In experiments on VCo2Ga (Fm-3m), the saturation moment per atom is 0.4825 μB (L2_1 cubic full Heusler, 0 K, vibrating sample magnetometry).
Task: estimate the LDA result for VCo2Ga in Fm-3m.
Answer: magnetic moment per atom 0.4 μB/atom

Q: What does HSE06 give for YLuCr2O8 in No. 119 (spins alternating (001) planes)?
A: The magnetic moment per atom is 0.0 μB/atom.

Q: What does PBEsol give for FeNi5 in No. 123 (+3% biaxial strain in the (001) plane)?
A: The magnetic moment per atom is 1.0 μB/atom.

Experimentally, unstrained CoPt (P4/mmm) has a net moment of 1.2 μB/atom.
Q: What does r2SCAN give for fct CoPt (-2.25% biaxial strain in the (001) plane)?
A: The magnetic moment per atom is 1.2 μB/atom.